triclinic Pt7Ni4 (100) (space group P-1), film 4.5 angstroms in thickness by PBEsol+SOC => magnetic moment 0.28 μB per atom
Ca3InGa, film with its surfaces parallel to the (001) planes, t_film ≈ 8 Å, surface ∥ parent {110}_tet, Ba replacing the outermost Ca by DFT-r2SCAN => electronic density of states near the Fermi level (within about 0.2 eV) 0.732 states/eV per atom
triclinic Li3VOF5 (space group P1), Cr substitutional on vanadium, 1 of 4 replaced by DFT-HSE06 (remark: doubtful) => computed largest gap near E_F 2.866 eV
rhombohedral Hf2C (space group R-3m) by MACE-MPA-0 (machine-learned potential) => mean atomic volume 16.3 Å3/atom
Sn4SbP2 (space group R-3m) by DFT-PBEsol (remark: doubtful) => electronic density of states near the Fermi level (within about 0.2 eV) 0.383 states/eV per atom
AgP2VS6, Mg substitutional on P in a sheet, 1 of 4 replaced by DFT-r2SCAN (remark: not the ground state; doubtful) => electron affinity (EA) 5.83 eV
hexagonal Ni2Mo3O8 (space group P63mc), Fe substitutional on Ni (4-fold site), 1 of 4 replaced by DFT-r2SCAN (remark: doubtful: a label or description may not fit the structure that was computed) => substitutional energy -1.17 eV
monoclinic Au5Ag4In6 (space group Cm), Ge substitutional on In (site 1 of 6), 1 of 18 replaced by PET-OMat-S (machine-learned potential) => substitutional energy 0.37 eV
rhombohedral Ta7Ni6 (space group R-3m), Nb substitutional on Ta (15-fold site), 1 of 28 replaced by BEEF-vdW (remark: doubtful: it includes the strain energy of another functional's geometry) => substitutional energy 0.08 eV
Sr2AuAl7 (space group P4mm), neutral Au interstitial, 40-atom cell by DFT-PBEsol => electronic density of states near the Fermi level (within about 0.4 eV) 0.317 states/eV per atom
rhombohedral ordered Cd0.75Zn0.25S (11-20) (space group R3m), film 10.1 angstroms in thickness by PET-OMat-S (machine-learned potential) => surface energy γ 0.32 J/m^2
tetragonal NbSiSb (space group P4/nmm) by DFT (LDA) => electronic density of states near the Fermi level (within about 0.2 eV) 0.188 states/eV per atom
Rh2O3(II)-type Al2O3, As substitutional on O (site 1 of 2), 1 of 24 replaced by DFT-r2SCAN => computed largest gap near E_F 2.224 eV, computed energy separation between the highest filled and lowest empty states 1.065 eV; vs measured: undoped Al2O3 (phase not stated): band gap 8.8 eV (direct)
triclinic Ca2AlGeAs (space group P-1), Si substitutional on As, 1 of 6 replaced by DFT-HSE06 => computed energy separation between the highest filled and lowest empty states 0.000 eV
rhombohedral BaPb2C2O6F2 (space group R-3m), free-standing 2D crystal, 3-layer-thick film by HSE12s => ionization energy 6.10 eV
orthorhombic Ca3SiO (space group Imma) by DFT-HSE06 => computed bandgap energy 0.62 eV; vs measured: band gap 0.87 eV (powder, diffuse reflectance)